We ran TASK on half-Heusler TiIrSb and found that its calculated band gap is 1.21 eV. Experiment gives it an optical gap of 2.4 eV (diffuse reflectance). We ran MN12-SX on SrMg2N2 (space group P-3m1, No. 164) ([1-100] axis strained by +1.5%, remaining dimensions unchanged) and found that its calculated band gap is 3.02 eV. We ran DFT (r2SCAN) on CdAlGaSe3Te (space group P1, No. 1) (+3% biaxial (100) strain at constant perpendicular cell length) and found that its calculated band gap is 1.98 eV. When BaMgAg2In2 (space group P-3m1, No. 164) is calculated with SG4, the calculated band gap is 0.00 eV. We ran vdW-DF-C09 on KRb3Cl4F4 (space group Amm2) and found that its calculated band gap is 2.66 eV. We ran mBEEF on MgPt5 (space group Cmmm) (+0.75% uniaxial strain along [100]) and found that its calculated band gap is 0.00 eV. When Ga4P3As (space group P-43m, No. 215) is calculated with DFT-PBEsol, the calculated band gap is 1.15 eV. Experimentally, GaP0.75As0.25 (alloy, F-43m) has a band gap of 2.12 eV (300 K, indirect, single-crystal epitaxial film, optical measurement). We ran HSE12 on AlBP2 (space group P3m1, No. 156) (P = 3 GPa) and found that its calculated band gap is 1.28 eV. We ran HISS+SOC on TaWSe3S (space group Pm, No. 6) (-1.5% (001) biaxial strain) and found that its calculated band gap is 0.00 eV. When Na2ZnSiTe4 (space group I-4) is calculated with DFT (LDA), the calculated band gap is 1.48 eV. When Na2MgSnSe4 (space group I-4, No. 82) (P = 1 GPa) is calculated with DFT (r2SCAN), the calculated band gap is 2.22 eV. We ran PBEsol+D3(BJ) on Cu2InGaSe4 (space group I-42m, No. 121) (lattice fixed to that of Cu2InGaS4) and found that its calculated band gap is 0.35 eV. We ran DFT-PBEsol on perovskite barium stannate and found that its calculated band gap is 0.82 eV. Experimentally, it has a band gap of 3.1 eV (perovskite). We ran PBEsol+U on SrPtO3 (space group P6_3mc, No. 186) and found that its calculated band gap is 1.89 eV. When NaAgHgGeSSe3 (space group P1, No. 1) (+2% (010) biaxial strain) is calculated with DSH+SOC, the calculated band gap is 1.48 eV. We ran vdW-DF2 on silver copper sulfide (AgCuS) (space group P6_3/mmc, No. 194) (lattice fixed to that of NaCuS) and found that its calculated band gap is 0.00 eV. When unstrained AgCuS (room-temperature orthorhombic (beta), Cmc21) is measured, the band gap is 1.25 eV (powder, 300 K, diffuse reflectance). We ran hybrid DFT (HSE06) on SrMg5 (space group P6/mmm) (on the lattice of SrIn5) and found that its calculated band gap is 0.00 eV. When PtCuPTe2 (space group Cmc2_1, No. 36) is calculated with HLE17, the calculated band gap is 0.00 eV. When ZrPd2Zn3 (space group P4mm) (on the lattice of TiPd2Zn3) is calculated with DFT (r2SCAN), the calculated band gap is 0.00 eV. When Bi4SSeTe4 (space group Pm) is calculated with HSE06+D3(BJ), the calculated band gap is 1.15 eV. We ran SCAN on CaPtGeSi2 (space group I4mm, No. 107) (lattice fixed to that of CaNiGeSi2) and found that its calculated band gap is 0.00 eV. We ran SCAN on PdCuZn2 (space group P4/mmm) and found that its calculated band gap is 0.00 eV. We ran hybrid DFT (HSE06) on LuCo (space group P2_1/m, No. 11) (remark: doubtful: it relaxed to a cell whose proportions differ from the given one's by over 8%) and found that its calculated band gap is 0.00 eV. When SrCu2O2 (space group I4_1/amd, No. 141) (-2% uniaxial deformation along [001]) is calculated with B1WC, the calculated band gap is 3.14 eV. When unstrained SrCu2O2 (tetragonal, I41/amd) is measured, the optical gap is 3.3 eV (direct, approximate). When Pt2NiZn (space group Cmmm, No. 65) is calculated with HSE12s (remark: doubtful: the cell isn't fully relaxed), the calculated band gap is 0.00 eV. When Au6Sb3TeSe2 (space group Cm) is calculated with DFT-PBEsol, the calculated band gap is 0.00 eV. When Fr2Se2S (space group Cmc21) is calculated with hybrid DFT (HSE06), the calculated band gap is 1.96 eV. We ran r²SCAN0 on lithium peroxide (LiO) (space group P-6m2, No. 187) (applied [0001]–[11-20] shear of +1.5%) and found that its calculated band gap is 5.28 eV. Experiment gives unstrained LiO (P63/mmc) an optical gap of 3.0 eV (powder, 295 K, UV/Vis diffuse reflectance). We ran HSE06+D3(BJ) on InBiSe (space group P2_1/m, No. 11) and found that its calculated band gap is 1.27 eV. When SnGeO3 (space group R-3, No. 148) is calculated with hybrid DFT (HSE06), the calculated band gap is 3.00 eV. We ran hybrid DFT (HSE06) on Sr4Bi2O (space group I4mm, No. 107) and found that its calculated band gap is 1.45 eV. When 2H-silicon carbide ([11-20] axis strained by +1%, remaining dimensions unchanged) is calculated with PBEsol+D3, the calculated band gap is 2.13 eV. Measurements on unstrained SiC (P63mc) find a band gap of 3.33 eV (optical).